DFT results

## lithium strontium manganese nitride Li$_3$SrMnN$_3$ (R$\bar{3}$)
r²SCAN results
calculated bandgap energy: 1.39 eV
lab value: band gap 1.11 eV (powder, diffuse reflectance)

## SrLaMgFeO$_6$ (R3)
r2SCAN+rVV10 results
density ρ: 5.91 g/cc
signed distance to the hull of all other phases (positive above): -46 meV per atom
cohesive energy (E$_{coh}$): 5.79 eV/atom